orthorhombic diarsenic pentoxide by r²SCAN+D4 → E<sub>f</sub> -1.25 eV atom⁻¹ [experiment: formation enthalpy = -921 kJ/mol (298 K)]
orthorhombic HfAu<sub>3</sub> intermetallic in Pmmn, No. 59 by r²SCAN-L → E<sub>f</sub> -0.42 eV atom⁻¹
tetragonal gadolinium copper oxide in I4/mmm, No. 139 by PBE+D3 → E<sub>f</sub> -2.68 eV atom⁻¹
cubic perovskite BZO by DFT-PBEsol → E<sub>f</sub> -3.39 eV atom⁻¹ [experiment: formation enthalpy = -1780 kJ/mol, or -3.68 eV/atom (cubic perovskite, powder, 298.15 K, emf third-law analysis combined with binary oxide data)]
cubic HoNiSb (holmium nickel antimonide) in F-43m, No. 216 by rVV10 → E<sub>f</sub> -0.84 eV atom⁻¹
hexagonal Ga<sub>3</sub>Ce<sub>3</sub>Ge<sub>2</sub>O<sub>10</sub>S<sub>3</sub> in P-62c, No. 190 by SCAN → E<sub>f</sub> -2.32 eV atom⁻¹
KAg11V4O16 in Pbca by B3LYP → E<sub>f</sub> -1.41 eV atom⁻¹
monoclinic Zn<sub>2</sub>MoO<sub>7</sub>Te in P2<sub>1</sub>, No. 4 by vdW-DF3-opt2 → E<sub>f</sub> -1.68 eV atom⁻¹
monoclinic Na<sub>7</sub>Co<sub>2</sub>O<sub>6</sub> (sodium cobalt oxide) in C2/c, No. 15 by optB86b-vdW → E<sub>f</sub> -1.36 eV atom⁻¹
RhSn2 in I4/mcm by r²SCANh → E<sub>f</sub> -0.41 eV atom⁻¹
CsCl-type MgLa by BEEF-vdW, with its ensemble's spread → E<sub>f</sub> -0.12 eV atom⁻¹ [experiment: formation enthalpy = -4.3 kcal/mol (298 K)]
monoclinic gold trichloride in P2<sub>1</sub>/c, No. 14 by r²SCAN, corrected for spin-orbit coupling → E<sub>f</sub> -0.43 eV atom⁻¹ [experiment: formation enthalpy = -118 kJ/mol (298 K)]
pyrite-type rhodium diselenide by LAK → E<sub>f</sub> -0.40 eV atom⁻¹
rhombohedral BaLiB<sub>9</sub>O<sub>15</sub> in R-3c, No. 167 by DFT-HSE06 → E<sub>f</sub> -2.64 eV atom⁻¹
thortveitite-type Mn2P2O7 in C2/m by revPBE+D3 (remark: D3 may have made this false) → E<sub>f</sub> -1.97 eV atom⁻¹
delafossite CuInO2 in R-3m by r²SCAN0 → E<sub>f</sub> -1.39 eV atom⁻¹
t-zirconium oxide by r²SCANh → E<sub>f</sub> -3.75 eV atom⁻¹ [experiment: ZrO2 (baddeleyite, P21/c): formation enthalpy = -1097.5 kJ/mol (298.15 K)]
pseudo-hollandite Cr<sub>5</sub>TlSe<sub>8</sub> by revPBE+D3 (remark: D3 may have made this false) → E<sub>f</sub> -0.70 eV atom⁻¹
RbAuCl4 in C2/c by DFT-HSE06 → E<sub>f</sub> -1.02 eV atom⁻¹ [experiment: formation enthalpy = -614 kJ/mol (isoperibol solution calorimetry)]
Gd2O3 in Ia-3 by DFT-PBE → E<sub>f</sub> -3.46 eV atom⁻¹ [experiment: formation enthalpy = -433.9 kcal/mol (298 K, combustion calorimetry)]
L12 scandium trialuminide by PET-OMATPES (a learned potential that was trained on r²SCAN), at its own relaxed structure and not DFT's → E<sub>f</sub> -0.48 eV atom⁻¹ [experiment: formation enthalpy = -174 kJ/mol (L12 ordered cubic, 300 K)]
kotoite-type trinickel diborate by r²SCAN+rVV10 → E<sub>f</sub> -1.85 eV atom⁻¹
CsGdCdSe3 in Cmcm by HSEsol → E<sub>f</sub> -1.54 eV atom⁻¹
ε-tellurium(IV) iodide by DFT-r2SCAN → E<sub>f</sub> -0.14 eV atom⁻¹ [experiment: TeI4 (phase not stated): formation enthalpy = -41.1 kJ/mol (298 K)]